Relaxed structures from a DFT study of interstitial Ti in CdTe (F-43m)

They can include metastable forms and reference structures, such as a clean host or a free molecule. Learned potentials proposed many of the starting structures, and made any amorphous part.

A periodic cell (Cd64Te64Ti, charge +2, atomic moments summing to 1.7 μB), relaxed in r2SCAN+rVV10:
129
Lattice="-13.0339 0 13.0339 0 13.0339 13.0339 -13.0339 13.0339 0" pbc="T T T"
Cd -0.018 0.024 0.018
Cd -3.241 3.249 0.015
Cd -3.238 0.025 3.238
Cd -0.013 3.25 3.241
Cd -6.505 3.272 3.257
Cd -9.77 6.526 3.269
Cd -3.26 6.514 3.26
Cd -13.031 9.784 3.261
Cd -6.521 9.778 3.272
Cd -9.786 13.037 3.267
Te -4.887 4.893 4.888
Te -8.144 8.146 4.891
Te -11.402 11.4 4.889
Te -14.658 14.666 4.894
Cd -6.497 0.007 6.495
Cd -9.771 3.282 6.517
Cd -3.258 3.272 6.505
Cd -13.02 6.525 6.519
Cd -6.517 6.523 6.515
Cd -16.297 9.8 6.499
Cd -9.773 9.777 6.516
Cd -3.273 9.778 6.519
Cd -13.021 13.04 6.505
Cd -6.523 13.025 6.521
Te -8.145 4.896 8.143
Te -11.399 8.148 8.143
Te -4.891 8.147 8.142
Te -14.66 11.395 8.14
Te -8.145 11.399 8.145
Te -17.933 14.667 8.141
Te -11.375 14.675 8.135
Te -14.654 17.944 8.136
Cd -16.253 13.077 9.73
Cd -13.083 16.244 9.718
Cd -9.796 0.01 9.793
Cd -13.032 3.27 9.784
Cd -6.52 3.281 9.768
Cd -16.3 6.513 9.792
Cd -9.773 6.524 9.77
Cd -3.272 6.524 9.767
Cd -13.016 9.779 9.768
Cd -6.517 9.776 9.771
Cd -9.769 13.026 9.768
Cd -3.267 13.036 9.784
Cd -19.391 9.953 9.923
Cd -9.981 19.39 9.982
Te -11.401 4.894 11.4
Te -14.659 8.147 11.387
Te -8.146 8.147 11.397
Te -11.399 11.409 11.398
Te -4.889 11.399 11.401
Te -21.181 14.668 11.389
Te -14.666 14.661 11.416
Te -8.135 14.674 11.377
Te -17.921 17.925 11.399
Te -14.657 21.183 11.384
Te -17.816 11.503 11.509
Te -11.52 17.789 11.522
Cd -9.785 3.27 13.029
Cd -19.535 6.519 13.016
Cd -13.028 6.515 13.027
Cd -6.52 6.524 13.014
Cd -9.77 9.779 13.013
Cd -3.261 9.784 13.029
Cd -13.023 13.03 13.023
Cd -6.505 13.038 13.021
Cd -16.302 16.306 13.023
Cd -16.248 9.735 13.075
Cd -19.595 13.077 13.071
Cd -9.718 16.244 13.083
Cd -13.077 19.596 13.074
Te -14.66 4.898 14.661
Te -17.936 8.146 14.662
Te -11.387 8.147 14.659
Te -21.185 11.392 14.663
Te -14.663 11.423 14.662
Te -8.14 11.393 14.659
Te -24.429 14.665 14.663
Te -17.911 14.662 14.659
Te -11.415 14.661 14.667
Te -4.894 14.665 14.659
Te -21.184 17.942 14.663
Te -14.665 17.911 14.664
Te -8.136 17.945 14.656
Te -17.938 21.181 14.665
Te -11.386 21.185 14.656
Te -14.662 24.43 14.662
Cd -13.078 9.734 16.246
Cd -19.606 16.247 16.243
Cd -9.79 6.514 16.297
Cd -6.5 9.799 16.295
Cd -16.303 13.03 16.301
Cd -9.73 13.076 16.252
Cd -13.025 16.307 16.3
Cd -16.256 19.592 16.254
Te -11.508 11.5 17.813
Te -17.815 17.797 17.815
Te -14.66 8.145 17.937
Te -17.926 11.405 17.925
Te -21.188 14.673 17.946
Te -14.66 14.661 17.91
Te -8.141 14.667 17.932
Te -24.443 17.922 17.911
Te -11.402 17.928 17.921
Te -14.668 21.182 17.937
Te -17.912 24.451 17.911
Te -21.175 21.175 18.026
Cd -9.924 9.947 19.387
Cd -19.352 19.412 19.355
Cd -22.81 16.337 19.544
Cd -26.048 19.551 19.535
Cd -13.072 13.075 19.591
Cd -16.244 16.248 19.603
Te -14.662 11.391 21.184
Te -17.945 14.672 21.188
Te -11.391 14.668 21.18
Te -14.665 17.942 21.185
Te -21.183 18.092 21.186
Te -24.312 21.173 21.19
Ti -21.184 21.153 21.188
Te -18.026 21.177 21.178
Te -21.183 24.343 21.181
Cd -19.543 16.334 22.812
Cd -26.056 22.831 22.822
Te -21.188 21.174 24.314
Te -14.663 14.665 24.43
Te -17.91 17.921 24.447
Te -24.444 24.452 24.444
Cd -22.823 22.832 26.055

A periodic cell (Cd64Te64Ti, charge +4), relaxed in r2SCAN+rVV10:
129
Lattice="-13.0339 0 13.0339 0 13.0339 13.0339 -13.0339 13.0339 0" pbc="T T T"
Cd -0.273 0.275 0.269
Cd -6.253 6.253 0.261
Cd -9.776 9.787 0.261
Cd -9.767 6.526 3.32
Cd -3.255 6.507 3.261
Cd -13.024 9.782 3.321
Cd -6.52 9.762 3.326
Cd -9.779 13.022 3.323
Cd -13.034 16.29 3.261
Te -4.885 4.878 4.886
Te -8.148 8.145 4.915
Te -11.399 11.399 4.914
Te -14.668 14.662 4.884
Cd -6.246 0.274 6.247
Cd -0.259 6.253 6.26
Cd -9.767 3.325 6.519
Cd -13.027 6.525 6.521
Cd -6.508 6.504 6.511
Cd -16.228 9.783 6.524
Cd -9.776 9.77 6.548
Cd -3.321 9.766 6.523
Cd -13.043 13.038 6.508
Cd -6.525 13.024 6.522
Cd -9.783 16.226 6.526
Cd -16.29 16.29 6.518
Te -8.147 4.907 8.149
Te -11.405 8.137 8.145
Te -4.912 8.147 8.147
Te -8.142 11.402 8.142
Te -11.402 14.633 8.149
Te -14.637 11.399 8.152
Te -17.906 14.674 8.208
Te -14.676 17.907 8.206
Cd -9.774 0.276 9.775
Cd -13.027 3.324 9.776
Cd -6.522 3.322 9.773
Cd -16.229 6.528 9.78
Cd -9.776 6.538 9.775
Cd -3.322 6.526 9.769
Cd -19.288 9.787 9.774
Cd -13.003 9.769 9.773
Cd -6.548 9.77 9.775
Cd -0.265 9.796 9.78
Cd -16.227 13.022 9.775
Cd -9.776 12.996 9.774
Cd -3.327 13.026 9.776
Cd -13.025 16.225 9.77
Cd -6.532 16.231 9.776
Cd -9.783 19.3 9.768
Te -11.402 4.906 11.402
Te -14.636 8.145 11.402
Te -8.146 8.137 11.404
Te -11.409 11.4 11.407
Te -4.915 11.4 11.398
Te -8.152 14.637 11.397
Te -14.664 14.664 11.424
Te -17.92 17.923 11.421
Te -11.446 17.887 11.44
Te -14.704 21.148 11.438
Te -17.878 11.442 11.454
Te -21.134 14.703 11.45
Cd -9.78 3.321 13.028
Cd -13.04 6.504 13.041
Cd -6.524 6.525 13.028
Cd -16.225 9.762 13.03
Cd -9.775 9.77 13.001
Cd -3.324 9.783 13.024
Cd -13.025 13.023 13.027
Cd -6.511 13.042 13.037
Cd -9.772 16.23 13.02
Cd -16.288 16.299 13.036
Cd -19.515 13.066 13.071
Cd -13.06 19.534 13.056
Te -11.403 8.148 14.637
Te -8.152 11.402 14.634
Te -14.665 4.879 14.664
Te -17.904 8.197 14.68
Te -21.132 11.442 14.708
Te -14.664 11.419 14.665
Te -24.38 14.675 14.678
Te -17.907 14.684 14.679
Te -11.422 14.667 14.661
Te -4.883 14.665 14.661
Te -21.167 17.923 14.665
Te -14.672 17.922 14.671
Te -8.204 17.908 14.673
Te -11.439 21.144 14.701
Te -17.922 21.167 14.663
Te -14.676 24.38 14.674
Cd -9.784 6.526 16.229
Cd -13.027 9.765 16.229
Cd -6.528 9.784 16.226
Cd -9.771 13.027 16.223
Cd -16.292 13.037 16.292
Cd -3.26 13.031 16.289
Cd -19.552 16.299 16.297
Cd -13.035 16.3 16.286
Cd -6.516 16.291 16.286
Cd -16.293 19.554 16.292
Te -14.675 8.198 17.909
Te -17.919 11.418 17.921
Te -11.45 11.45 17.878
Te -21.165 14.664 17.92
Te -14.68 14.687 17.904
Te -8.204 14.677 17.904
Te -24.381 17.907 17.909
Te -17.915 17.922 17.911
Te -11.419 17.924 17.919
Te -21.147 21.148 17.88
Te -14.663 21.167 17.92
Te -17.91 24.381 17.907
Cd -9.773 9.793 19.288
Cd -13.067 13.075 19.514
Cd -16.299 16.3 19.548
Cd -19.529 19.535 19.523
Te -14.704 11.451 21.132
Te -11.444 14.708 21.135
Te -21.145 17.889 21.136
Te -17.883 21.146 21.142
Te -17.924 14.667 21.161
Te -14.665 17.924 21.162
Te -24.348 21.292 21.273
Te -21.278 24.351 21.281
Ti -22.81 22.813 22.809
Te -21.278 21.282 24.339
Te -24.336 24.352 24.34
Te -14.678 14.678 24.375
Te -17.911 17.909 24.375
Cd -16.294 16.295 26.062

A periodic cell (Cd64Te64Ti, charge +2, atomic moments summing to 1.6 μB), relaxed in r2SCAN+rVV10:
129
Lattice="-13.0339 0 13.0339 0 13.0339 13.0339 -13.0339 13.0339 0" pbc="T T T"
Cd -0.018 0.021 0.017
Cd -3.241 3.247 0.014
Cd -3.239 0.022 3.239
Cd -0.013 3.248 3.241
Cd -6.509 3.271 3.26
Cd -9.77 6.525 3.269
Cd -3.261 6.515 3.261
Cd -13.028 9.78 3.26
Cd -6.521 9.777 3.272
Cd -9.783 13.034 3.268
Te -4.89 4.897 4.891
Te -8.144 8.148 4.891
Te -11.399 11.397 4.89
Te -14.659 14.667 4.895
Cd -6.499 0.002 6.498
Cd -9.772 3.279 6.517
Cd -3.26 3.27 6.509
Cd -13.021 6.525 6.518
Cd -6.519 6.523 6.518
Cd -16.3 9.797 6.5
Cd -9.77 9.774 6.518
Cd -3.272 9.778 6.519
Cd -13.02 13.036 6.507
Cd -6.523 13.026 6.521
Te -8.146 4.897 8.143
Te -11.399 8.149 8.143
Te -4.89 8.148 8.142
Te -14.662 11.396 8.139
Te -8.145 11.4 8.145
Te -17.934 14.665 8.143
Te -11.377 14.677 8.134
Te -14.655 17.948 8.136
Cd -16.256 13.072 9.733
Cd -13.082 16.246 9.718
Cd -9.795 0.006 9.793
Cd -13.029 3.269 9.78
Cd -6.52 3.277 9.769
Cd -16.299 6.511 9.792
Cd -9.772 6.524 9.769
Cd -3.27 6.525 9.768
Cd -13.017 9.778 9.767
Cd -6.518 9.773 9.769
Cd -9.768 13.026 9.768
Cd -3.267 13.033 9.781
Cd -19.388 9.954 9.923
Cd -9.983 19.381 9.985
Te -11.399 4.896 11.397
Te -8.146 8.149 11.396
Te -14.661 8.15 11.388
Te -11.4 11.409 11.398
Te -4.89 11.397 11.398
Te -21.18 14.665 11.39
Te -14.665 14.664 11.412
Te -8.134 14.676 11.377
Te -17.921 17.928 11.397
Te -14.655 21.187 11.382
Te -17.824 11.501 11.503
Te -11.526 17.79 11.527
Cd -9.781 3.269 13.028
Cd -19.534 6.519 13.013
Cd -13.027 6.515 13.026
Cd -6.518 6.524 13.015
Cd -9.769 9.778 13.015
Cd -3.26 9.78 13.027
Cd -13.024 13.029 13.024
Cd -6.507 13.034 13.021
Cd -16.302 16.304 13.024
Cd -16.252 9.735 13.073
Cd -19.592 13.073 13.07
Cd -9.718 16.246 13.083
Cd -13.076 19.596 13.075
Te -14.66 4.901 14.661
Te -17.936 8.148 14.661
Te -11.388 8.149 14.659
Te -21.184 11.393 14.66
Te -14.663 11.417 14.663
Te -8.141 11.395 14.661
Te -24.427 14.666 14.663
Te -17.913 14.665 14.662
Te -11.413 14.664 14.665
Te -4.896 14.667 14.66
Te -21.183 17.944 14.662
Te -14.665 17.912 14.664
Te -8.136 17.949 14.656
Te -17.935 21.184 14.665
Te -11.384 21.187 14.654
Te -14.662 24.429 14.662
Cd -13.074 9.734 16.25
Cd -19.603 16.25 16.247
Cd -9.79 6.512 16.296
Cd -6.501 9.796 16.298
Cd -16.302 13.029 16.301
Cd -9.733 13.071 16.256
Cd -13.024 16.304 16.302
Cd -16.257 19.59 16.256
Te -11.503 11.499 17.823
Te -17.816 17.803 17.815
Te -14.661 8.148 17.936
Te -17.927 11.408 17.925
Te -21.189 14.675 17.945
Te -14.662 14.664 17.912
Te -8.144 14.666 17.934
Te -24.443 17.923 17.91
Te -11.401 17.931 17.921
Te -14.668 21.185 17.935
Te -17.914 24.451 17.912
Te -21.18 21.179 18.024
Cd -9.924 9.949 19.385
Cd -19.354 19.412 19.356
Cd -22.81 16.337 19.544
Cd -26.046 19.552 19.534
Cd -13.07 13.071 19.59
Cd -16.247 16.249 19.602
Te -14.66 11.393 21.183
Te -17.945 14.674 21.188
Te -11.391 14.666 21.178
Te -14.665 17.945 21.184
Te -21.184 18.092 21.186
Te -24.308 21.175 21.187
Ti -21.185 21.152 21.188
Te -18.025 21.181 21.182
Te -21.184 24.345 21.181
Cd -19.543 16.334 22.811
Cd -26.05 22.828 22.818
Te -21.185 21.176 24.309
Te -14.663 14.666 24.427
Te -17.911 17.922 24.446
Te -24.446 24.452 24.445
Cd -22.819 22.829 26.05

A periodic cell (Cd64Te64Ti, charge +1, atomic moments summing to 2.2 μB), relaxed in r2SCAN+rVV10:
129
Lattice="-13.0339 0 13.0339 0 13.0339 13.0339 -13.0339 13.0339 0" pbc="T T T"
Cd -0.014 0.018 0.015
Cd -3.249 3.257 0.011
Cd -3.245 0.018 3.246
Cd -6.513 3.264 3.258
Cd -0.005 3.259 3.254
Cd -9.777 6.517 3.267
Cd -3.263 6.516 3.264
Cd -13.032 9.781 3.262
Cd -6.522 9.773 3.264
Cd -9.78 13.032 3.264
Te -4.892 4.888 4.89
Te -8.147 8.14 4.889
Te -11.402 11.398 4.891
Te -14.658 14.664 4.894
Cd -9.775 3.264 6.518
Cd -3.259 3.265 6.511
Cd -13.027 6.517 6.517
Cd -6.521 6.517 6.519
Cd -9.774 9.772 6.518
Cd -3.266 9.773 6.519
Cd -13.029 13.032 6.514
Cd -6.52 13.026 6.518
Te -8.148 4.883 8.146
Te -11.403 8.14 8.145
Te -4.891 8.141 8.145
Te -14.665 11.389 8.138
Te -8.147 11.398 8.146
Te -17.93 14.662 8.14
Te -11.391 14.662 8.141
Te -14.66 17.933 8.141
Cd -16.267 13.059 9.739
Cd -13.068 16.259 9.74
Cd -13.036 3.263 9.78
Cd -6.521 3.265 9.772
Cd -9.775 6.518 9.772
Cd -3.268 6.518 9.774
Cd -13.029 9.773 9.771
Cd -6.519 9.772 9.773
Cd -9.775 13.026 9.773
Cd -3.264 13.033 9.779
Cd -19.432 9.909 9.897
Cd -9.909 19.426 9.909
Te -11.404 4.887 11.4
Te -14.666 8.135 11.389
Te -8.147 8.141 11.401
Te -11.403 11.396 11.402
Te -4.891 11.398 11.401
Te -21.187 14.662 11.396
Te -14.665 14.655 11.411
Te -8.141 14.661 11.392
Te -17.923 17.916 11.403
Te -14.663 21.18 11.395
Te -17.846 11.473 11.483
Te -11.482 17.833 11.482
Cd -9.782 3.266 13.033
Cd -13.03 6.515 13.03
Cd -6.519 6.518 13.024
Cd -9.773 9.773 13.026
Cd -3.261 9.781 13.03
Cd -13.03 13.024 13.027
Cd -6.513 13.032 13.028
Cd -16.301 16.294 13.027
Cd -16.265 9.735 13.062
Cd -19.59 13.06 13.061
Cd -9.741 16.259 13.067
Cd -13.065 19.581 13.063
Te -14.661 4.894 14.667
Te -17.937 8.135 14.661
Te -11.389 8.136 14.666
Te -21.19 11.388 14.663
Te -14.665 11.404 14.662
Te -8.14 11.392 14.662
Te -24.433 14.664 14.668
Te -17.917 14.655 14.662
Te -11.413 14.654 14.664
Te -4.893 14.663 14.659
Te -21.185 17.933 14.665
Te -14.665 17.906 14.663
Te -8.142 17.931 14.662
Te -17.931 21.18 14.662
Te -11.396 21.18 14.664
Te -14.663 24.431 14.664
Cd -13.065 9.736 16.262
Cd -16.3 13.024 16.297
Cd -9.742 13.06 16.266
Cd -19.588 16.26 16.26
Cd -13.029 16.294 16.298
Cd -22.804 19.554 16.316
Cd -16.264 19.581 16.263
Cd -19.537 22.82 16.3
Te -11.481 11.469 17.845
Te -17.847 17.836 17.845
Te -14.66 8.135 17.939
Te -17.924 11.396 17.923
Te -21.186 14.663 17.936
Te -14.663 14.654 17.914
Te -8.14 14.661 17.931
Te -24.436 17.921 17.921
Te -11.404 17.915 17.923
Te -14.663 21.18 17.931
Te -17.913 24.449 17.912
Te -21.168 21.187 17.987
Cd -9.894 9.905 19.431
Cd -19.422 19.427 19.42
Cd -16.307 22.816 19.536
Cd -19.543 26.058 19.543
Cd -13.061 13.06 19.584
Cd -22.809 16.316 19.552
Cd -16.262 16.26 19.584
Cd -26.041 19.553 19.556
Te -14.664 11.392 21.186
Te -17.935 14.662 21.185
Te -11.396 14.661 21.186
Te -14.666 17.932 21.185
Te -21.178 17.994 21.185
Te -24.371 21.186 21.192
Ti -21.176 21.197 21.189
Te -17.989 21.184 21.172
Te -21.181 24.386 21.181
Cd -19.547 16.312 22.814
Cd -16.317 19.549 22.806
Cd -26.059 22.819 22.821
Cd -22.82 26.059 22.819
Te -14.668 14.663 24.435
Te -17.918 17.918 24.446
Te -21.191 21.184 24.374
Te -24.45 24.449 24.448
Cd -19.556 19.55 26.045
Cd -22.826 22.817 26.055

A periodic cell (Cd64Te64Ti, charge +3, atomic moments summing to 0.9 μB), relaxed in r2SCAN+rVV10:
129
Lattice="-13.0339 0 13.0339 0 13.0339 13.0339 -13.0339 13.0339 0" pbc="T T T"
Cd -0.196 0.199 0.201
Cd -6.343 6.363 0.174
Cd -9.769 9.778 0.219
Cd -9.758 6.51 3.31
Cd -3.24 6.483 3.275
Cd -13.016 9.77 3.309
Cd -6.506 9.759 3.314
Cd -9.769 13.017 3.312
Cd -13.034 16.285 3.275
Te -4.883 4.869 4.895
Te -8.141 8.142 4.91
Te -11.395 11.395 4.91
Te -14.662 14.644 4.888
Cd -6.313 0.199 6.321
Cd -0.129 6.382 6.386
Cd -9.768 3.307 6.52
Cd -13.027 6.522 6.523
Cd -6.505 6.506 6.516
Cd -16.241 9.771 6.534
Cd -9.77 9.766 6.542
Cd -3.303 9.765 6.515
Cd -13.03 13.029 6.52
Cd -6.524 13.026 6.527
Cd -9.777 16.24 6.524
Cd -16.272 16.286 6.518
Te -8.145 4.9 8.15
Te -11.403 8.138 8.147
Te -4.9 8.146 8.148
Te -8.142 11.399 8.146
Te -14.64 11.395 8.154
Te -11.398 14.639 8.152
Te -17.9 14.671 8.197
Te -14.657 17.914 8.188
Cd -9.77 0.203 9.778
Cd -13.026 3.306 9.778
Cd -6.519 3.304 9.774
Cd -16.241 6.511 9.791
Cd -9.774 6.531 9.776
Cd -3.301 6.513 9.766
Cd -19.336 9.777 9.779
Cd -13.008 9.765 9.779
Cd -6.537 9.767 9.774
Cd -0.207 9.787 9.783
Cd -16.239 13.017 9.78
Cd -9.772 13.004 9.777
Cd -3.309 13.022 9.774
Cd -13.026 16.24 9.773
Cd -6.522 16.243 9.782
Cd -9.769 19.353 9.78
Te -11.399 4.9 11.405
Te -14.641 8.142 11.408
Te -8.144 8.139 11.405
Te -17.882 11.427 11.447
Te -11.405 11.399 11.407
Te -4.906 11.397 11.399
Te -8.147 14.639 11.402
Te -21.141 14.691 11.441
Te -14.662 14.661 11.418
Te -17.918 17.92 11.417
Te -11.431 17.885 11.435
Te -14.69 21.144 11.431
Cd -9.775 3.303 13.03
Cd -13.034 6.507 13.043
Cd -6.521 6.522 13.029
Cd -16.238 9.76 13.041
Cd -9.776 9.767 13.011
Cd -3.306 9.773 13.02
Cd -13.023 13.025 13.026
Cd -6.512 13.033 13.037
Cd -9.767 16.243 13.028
Cd -16.286 16.295 13.037
Cd -3.265 16.286 13.039
Cd -19.519 13.056 13.062
Cd -13.047 19.53 13.051
Te -11.402 8.146 14.65
Te -8.151 11.397 14.642
Te -14.656 4.869 14.665
Te -17.891 8.174 14.692
Te -21.132 11.43 14.705
Te -14.661 11.418 14.664
Te -4.88 14.646 14.669
Te -24.386 14.669 14.683
Te -17.906 14.676 14.677
Te -11.415 14.664 14.662
Te -21.167 17.919 14.664
Te -14.667 17.919 14.673
Te -8.179 17.912 14.667
Te -11.424 21.138 14.7
Te -17.92 21.169 14.663
Te -14.665 24.38 14.67
Cd -9.784 6.511 16.246
Cd -13.037 9.764 16.246
Cd -6.529 9.774 16.243
Cd -9.775 13.023 16.239
Cd -16.288 13.034 16.296
Cd -19.548 16.294 16.296
Cd -13.033 16.293 16.29
Cd -6.506 16.285 16.285
Cd -16.292 19.551 16.293
Cd -16.287 26.045 16.295
Te -14.664 8.177 17.92
Te -17.918 11.417 17.925
Te -11.442 11.436 17.887
Te -21.166 14.662 17.923
Te -14.67 14.675 17.915
Te -8.191 14.669 17.907
Te -24.396 17.913 17.925
Te -17.913 17.917 17.915
Te -11.415 17.92 17.922
Te -21.151 21.14 17.89
Te -14.662 21.169 17.922
Te -17.912 24.38 17.917
Cd -9.767 9.785 19.335
Cd -13.053 13.061 19.532
Cd -16.294 16.294 19.55
Cd -19.53 19.529 19.538
Te -14.694 11.435 21.145
Te -17.921 14.664 21.169
Te -11.429 14.696 21.151
Te -21.149 17.886 21.152
Te -14.663 17.92 21.169
Te -17.886 21.141 21.16
Te -24.39 21.237 21.227
Te -21.218 24.385 21.228
Ti -22.803 22.816 22.814
Te -14.675 14.671 24.391
Te -17.918 17.913 24.404
Te -21.218 21.232 24.399
Te -24.387 24.387 24.399

A periodic cell (Cd64Te64Ti, charge +2, atomic moments summing to 1.6 μB), relaxed in r2SCAN+rVV10 with forces of up to 0.12 eV/Å left:
129
Lattice="-13.0339 0 13.0339 0 13.0339 13.0339 -13.0339 13.0339 0" pbc="T T T"
Cd -6.534 6.526 0.035
Cd -6.531 3.288 3.247
Cd -9.804 13.069 3.3
Cd -12.975 16.235 3.311
Ti -4.862 8.061 4.849
Te -4.869 5.034 4.865
Te -8.038 8.14 4.886
Te -11.4 11.389 4.894
Te -14.684 14.665 4.892
Cd -3.248 3.285 6.523
Cd -0.03 6.515 6.527
Cd -9.768 9.795 6.54
Cd -13.041 13.032 6.526
Cd -6.529 13.051 6.537
Cd -9.778 16.308 6.529
Cd -6.695 6.38 6.701
Te -11.396 8.142 8.133
Te -4.885 8.135 8.053
Te -14.663 11.396 8.145
Te -17.911 14.662 8.12
Te -11.405 14.661 8.138
Te -8.233 4.758 8.234
Te -8.142 11.414 8.15
Te -14.657 17.913 8.157
Cd -9.793 6.545 9.797
Cd -13.036 9.78 9.773
Cd -6.533 9.797 9.777
Cd -16.282 13.028 9.769
Cd -9.788 13.049 9.787
Cd -3.3 13.063 9.8
Cd -19.49 16.244 9.818
Cd -13.017 16.278 9.79
Cd -6.53 16.312 9.781
Cd -16.272 19.539 9.775
Cd -9.775 19.55 9.774
Cd -12.992 22.768 9.816
Te -11.39 4.873 11.393
Te -8.132 8.145 11.401
Te -14.683 8.15 11.413
Te -17.913 11.385 11.409
Te -11.403 11.396 11.403
Te -4.889 11.391 11.408
Te -21.184 14.657 11.402
Te -14.672 14.664 11.402
Te -8.138 14.661 11.404
Te -17.917 17.939 11.404
Te -11.406 17.929 11.405
Te -14.674 21.178 11.408
Cd -12.977 6.563 12.976
Cd -9.776 9.78 13.037
Cd -6.529 13.034 13.043
Cd -19.502 13.078 12.994
Cd -13.016 13.056 13.012
Cd -3.32 16.232 12.968
Cd -22.793 16.301 13.039
Cd -16.279 16.306 13.035
Cd -9.796 16.275 13.012
Cd -13.036 19.547 13.039
Cd -19.547 19.558 13.049
Cd -9.814 22.773 12.996
Cd -13.043 26.06 13.041
Cd -16.276 9.793 13.056
Cd -16.296 22.808 13.052
Te -14.522 4.731 14.516
Te -21.263 11.495 14.562
Te -24.425 14.651 14.649
Te -11.418 8.154 14.682
Te -14.662 11.429 14.658
Te -8.145 11.396 14.663
Te -17.922 14.679 14.674
Te -11.404 14.662 14.671
Te -4.896 14.667 14.686
Te -21.184 17.93 14.665
Te -14.664 17.928 14.666
Te -8.161 17.913 14.652
Te -17.92 21.178 14.67
Te -11.405 21.18 14.678
Te -14.663 24.435 14.668
Te -17.904 8.134 14.811
Cd -16.067 6.315 16.058
Cd -19.696 9.972 16.181
Cd -9.77 6.528 16.296
Cd -13.062 9.8 16.275
Cd -6.517 9.775 16.293
Cd -9.772 13.029 16.28
Cd -16.273 13.066 16.275
Cd -19.553 16.321 16.297
Cd -13.031 16.308 16.28
Cd -9.764 19.547 16.272
Cd -16.294 19.556 16.296
Cd -13.048 22.809 16.3
Cd -16.297 26.053 16.293
Te -14.804 8.125 17.897
Te -17.903 11.332 17.925
Te -11.412 11.386 17.913
Te -21.17 14.671 17.927
Te -14.669 14.679 17.923
Te -8.123 14.662 17.91
Te -24.449 17.944 17.93
Te -17.922 17.93 17.923
Te -11.396 17.942 17.915
Te -21.179 21.182 17.921
Te -14.666 21.177 17.924
Te -17.92 24.43 17.92
Cd -9.767 9.776 19.545
Cd -13 13.072 19.506
Cd -9.822 16.243 19.492
Cd -19.553 19.559 19.548
Cd -13.045 19.555 19.546
Cd -16.294 22.808 19.549
Cd -19.547 26.052 19.544
Cd -16.296 16.32 19.552
Cd -16.162 9.932 19.708
Te -17.924 14.676 21.176
Te -11.406 14.656 21.186
Te -21.18 17.929 21.18
Te -14.662 17.93 21.184
Te -24.445 21.173 21.16
Te -17.924 21.18 21.175
Te -21.178 24.433 21.175
Te -14.563 11.483 21.268
Cd -13.039 16.302 22.796
Cd -16.302 19.558 22.799
Cd -19.547 22.81 22.795
Cd -22.798 26.062 22.797
Te -14.651 14.65 24.423
Te -21.163 21.178 24.443
Te -24.435 24.452 24.437
Te -17.935 17.952 24.455

A periodic cell (Cd27Te27Ti, charge +4), relaxed in HSE06 with forces of up to 0.16 eV/Å left:
55
Lattice="9.7754 0 -9.7754 0 9.7754 -9.7754 9.7754 9.7754 0" pbc="T T T"
Te 14.675 14.623 -17.952
Te 11.466 11.379 -17.92
Te 17.909 17.836 -17.936
Te 11.409 8.1 -14.657
Te 14.676 11.368 -14.715
Te 17.929 14.62 -14.704
Te 8.147 11.38 -14.595
Te 11.502 14.768 -14.564
Te 14.541 17.794 -14.561
Cd 6.763 6.529 -13.043
Cd 9.814 9.706 -13.042
Cd 13.02 12.782 -13.047
Ti 13.021 16.272 -13.047
Te 17.894 11.381 -11.499
Te 14.537 14.759 -11.532
Te 11.507 17.794 -11.528
Te 11.401 4.86 -11.425
Te 14.635 8.104 -11.437
Te 8.164 8.165 -11.359
Te 4.923 11.406 -11.367
Te 11.356 11.367 -11.387
Te 8.118 14.623 -11.39
Cd 9.813 6.488 -9.825
Cd 13.023 9.716 -9.845
Cd 9.759 13.028 -9.777
Cd 6.543 9.797 -9.746
Cd 9.552 0.209 -9.582
Cd 6.698 3.057 -9.6
Cd 3.252 6.529 -9.532
Te 8.141 4.926 -8.15
Te 11.343 8.174 -8.189
Te 8.139 11.424 -8.154
Te 14.578 11.381 -8.175
Te 4.93 8.164 -8.126
Te 11.371 14.619 -8.138
Cd 13.024 6.539 -6.782
Cd 6.716 0.208 -6.737
Cd 9.592 3.06 -6.697
Cd 9.741 9.803 -6.554
Cd 3.25 3.287 -6.492
Cd 0.033 6.509 -6.488
Cd 6.467 6.488 -6.479
Cd 3.245 9.706 -6.479
Cd 6.511 13.029 -6.536
Te 8.105 8.173 -4.952
Te 4.872 4.86 -4.89
Te 11.361 11.406 -4.937
Cd 3.255 0.25 -3.263
Cd 0.028 3.287 -3.277
Cd 6.472 3.287 -3.26
Cd 3.25 6.478 -3.269
Cd 9.507 6.54 -3.267
Cd 6.447 9.717 -3.277
Cd 6.463 6.51 -0.055
Cd 3.25 3.286 -0.046

A periodic cell (Cd27Te27Ti, charge +3, net moment 1 μB), relaxed in HSE06:
55
Lattice="9.7754 0 -9.7754 0 9.7754 -9.7754 9.7754 9.7754 0" pbc="T T T"
Te 14.671 14.62 -17.954
Te 11.454 11.387 -17.916
Te 17.909 17.842 -17.936
Te 11.404 8.105 -14.662
Te 14.67 11.37 -14.704
Te 17.927 14.619 -14.699
Te 8.153 11.388 -14.61
Te 11.444 14.705 -14.623
Te 14.596 17.849 -14.618
Cd 6.715 6.523 -13.047
Cd 9.803 9.719 -13.043
Cd 13.02 12.827 -13.047
Ti 13.027 16.279 -13.041
Te 17.89 11.391 -11.483
Te 14.598 14.695 -11.47
Te 11.451 17.85 -11.472
Te 11.4 4.862 -11.424
Te 14.639 8.109 -11.432
Te 8.161 8.156 -11.372
Te 4.914 11.397 -11.377
Te 11.365 11.37 -11.395
Te 8.117 14.62 -11.393
Cd 9.802 6.492 -9.818
Cd 13.021 9.727 -9.833
Cd 6.536 9.787 -9.755
Cd 9.762 13.026 -9.779
Cd 6.627 3.136 -9.668
Cd 9.585 0.178 -9.614
Cd 3.247 6.525 -9.577
Te 8.142 4.918 -8.151
Te 11.356 8.161 -8.187
Te 8.139 11.412 -8.153
Te 14.589 11.39 -8.18
Te 4.92 8.157 -8.128
Te 11.374 14.62 -8.139
Cd 6.683 0.18 -6.705
Cd 13.028 6.527 -6.736
Cd 9.665 3.14 -6.627
Cd 3.249 3.275 -6.497
Cd 0.024 6.501 -6.494
Cd 6.477 6.493 -6.489
Cd 3.246 9.72 -6.489
Cd 9.747 9.786 -6.548
Cd 6.508 13.027 -6.534
Te 4.872 4.862 -4.891
Te 8.11 8.16 -4.938
Te 11.365 11.398 -4.931
Cd 3.253 0.198 -3.265
Cd 0.021 3.276 -3.275
Cd 6.478 3.274 -3.263
Cd 3.249 6.487 -3.269
Cd 9.557 6.527 -3.263
Cd 6.462 9.728 -3.275
Cd 3.248 3.273 -0.041
Cd 6.469 6.504 -0.047
